Simulation summary

Rb2LiTe3 (space group Cmcm) was studied in PET-OMat-S (machine-learned potential), where its lowest ω_opt(Γ) (< 0 if imaginary) equals -160.2 1/cm.

Within PET-OMat-S (machine-learned potential), Bi (space group Im-3m) is found to have an elastic constant C11 of 29.42 GPa, an elastic constant C12 of 51.63 GPa and an elastic constant C44 of 15.74 GPa.

Within GGA-PBE, LaNbSi₂ (space group Pmn2₁) (in the ScNbSi₂ lattice) is found to have a nearest-neighbor distance averaged over all atoms of 2.514 Å and an avg. NN distance at the La site (7 neighbors) of 2.894 Å.

MoSe₃TeW (space group P3m1) was studied in PET-MAD-S 1.6+D3(BJ) (machine-learned potential), where its V/N equals 21.8 A^3/atom.

Within LDA+SOC, Ba₂ISb (space group P4/mmm) is found to have a DOS within ~0.2 eV of EF of 0.190 states/eV per atom.

KAgSeO6 (space group P312) (at 12 GPa) was studied in mBJ, where its CBM effective mass equals 2.17 m_e.

Experiment gives unstrained I6PtRb2 (Fm-3m) a band gap of 1.33 eV (powder). cubic I₆PtRb₂ (-1.5% (001) biaxial strain) was studied in HSE, where its computed energy gap equals 1.05 eV.

Within PET-OMat-S (machine-learned potential), SiZr (space group Cmmm) (in the TiSi lattice) is found to have a lowest ω_opt(Γ) (< 0 if imaginary) of 187.9 1/cm.

Within GGA-PBE, B₂MnNb (space group Amm2) (opposite spins on successive (100) layers) is found to have a DOS within ~0.4 eV of EF of 0.532 states/eV per atom, a maximum spin magnetic moment on a single atom of 1.720 Bohr magnetons and a ΔE vs. FM start of -8.90 meV per Mn atom.

ordered GaSe₀.₈₇₅S₀.₁₂₅ (space group P3m1) was studied in HSE06@PBE, where its computed minimum direct band gap equals 1.501 eV.

Within DFT-LDA, Mo₂Ta (space group I4/mmm) is found to have a ΔEf of -0.17 eV/atom.

CdNaSb (space group Pnma) was studied in r²SCAN, where its V/N equals 26.9 A^3/atom.